Simulation summary

RbKBrI (P4/mmm, No. 123), +3.6% biaxial strain parallel to (001); r2SCAN meta-GGA; electron band mass: 0.39 m0
Mg$_3$SeTe$_2$ (P$\bar{3}$m1, No. 164); AM05; electron band mass: 0.22 m0
ZrSiC$_2$ (P6$_3$mc, No. 186), -2.25% [0001] uniaxial strain; optB88-vdW; electron band mass: 0.51 m0
ordered SnS$_{1.25}$Se$_{0.75}$ (R3m, No. 160), -0.75% [1$\bar{1}$00] uniaxial strain; r2SCAN meta-GGA; electron band mass: 0.37 m0
Hf$_3$N$_2$O$_3$ (Cmcm, No. 63), -1.5% [100] uniaxial strain; r2SCAN meta-GGA; electron band mass: 0.94 m0
ordered SnS0.25Se0.25Te0.5 (No. 6); rSCAN (remark: doubtful); electron band mass: 0.14 m0
HfZrGe$_2$O$_8$ (Cmm2, No. 35); DFT-LDA; electron band mass: 0.45 m0
Pb2TiSnO6 (I4mm), +1.5% biaxial strain in the (001) plane, other dimensions held; GGA-PBE; electron band mass: 0.78 m0
ZrSiO4 (Amm2); DFT-LDA; electron band mass: 0.67 m0
SnTi$_2$SiO$_8$ (Cmm2, No. 35); GGA-PBEsol; electron band mass: 1.54 m0
BaAl$_2$HfO$_6$ (I$\bar{4}$2m, No. 121); revPBE; electron band mass: 1.68 m0
InFe3O6 (R3); DFT-LDA (remark: doubtful); electron band mass: 3.46 m0
GaAlN2 (P3m1), -3.6% biaxial strain in the (0001) plane; GGA-PBE; electron band mass: 0.25 m0
H$_4$ScNF$_4$ (I4/mcm, No. 140), at a pressure of 4 GPa; r2SCAN+D3(BJ) (remark: doubtful); electron band mass: 0.98 m0
HfSnSi$_2$O$_8$ (I$\bar{4}$m2, No. 119); GGA-PBE; electron band mass: 0.41 m0
W2MoS6 (P3m1); r2SCAN+rVV10; electron band mass: 0.65 m0
Rb$_2$HgF$_4$ (I4/mmm, No. 139), at a pressure of 2 GPa; r2SCAN meta-GGA; electron band mass: 0.61 m0
Na$_2$CuF$_4$ (P2$_1$/c, No. 14), +1.5% biaxial strain parallel to (100); GGA-PBEsol (remark: doubtful); electron band mass: 4.38 m0
ordered Sn$_{0.2}$Si$_{0.8}$C (P3m1, No. 156), +1.5% (0001) biaxial strain, out-of-plane dimension fixed; vdW-DF-C09; electron band mass: 0.33 m0
ordered PbS$_{0.75}$Se$_{0.25}$ (P2/c, No. 13); GGA-PBE (remark: doubtful); electron band mass: 0.15 m0
SnPtS$_4$ (C2/m, No. 12); GLLB-SC; electron band mass: 0.42 m0
Hf$_2$ZrTiO$_8$ (Cm, No. 8), -1% biaxial strain parallel to (010); r2SCAN meta-GGA; electron band mass: 1.11 m0
rhombohedral LiNbO$_3$ (R3c, No. 161); GGA-PBE (remark: doubtful); electron band mass: 1.14 m0
TiSiC$_2$ (P6$_3$mc, No. 186); GGA-PBEsol; electron band mass: 0.36 m0
AlTaO4 (C2/m), +0.75% biaxial strain in the (001) plane; GGA-PBE (remark: doubtful); electron band mass: 1.32 m0
In$_2$AlP$_2$As (P3m1, No. 156); LAK; electron band mass: 0.14 m0
MgZnSi$_2$N$_4$ (P2$_1$, No. 4), +0.75% biaxial strain parallel to (001); GGA-PBEsol; electron band mass: 0.35 m0
ordered In$_{0.5}$Ga$_{0.5}$P (P3m1, No. 156); GGA-PBE; electron band mass: 0.06 m0 [expt.: In0.5Ga0.5P (alloy, F-43m): electron mass 0.092 m_e (film, optically detected cyclotron resonance)]
ordered Sc$_{0.6}$In$_{0.4}$N (R$\bar{3}$m, No. 166), +1.5% biaxial strain parallel to (0001); GGA-PBEsol; electron band mass: 0.63 m0
ZrHfSiO$_6$ (P2, No. 3); GGA-PBEsol; electron band mass: 0.61 m0
Li6F5Br (P2/m), at 4 GPa; rev-vdW-DF2; electron band mass: 0.78 m0
LiAgF$_4$ (P2$_1$/c, No. 14), +4.5% [100] uniaxial strain; r2SCAN meta-GGA (remark: doubtful); electron band mass: 3.63 m0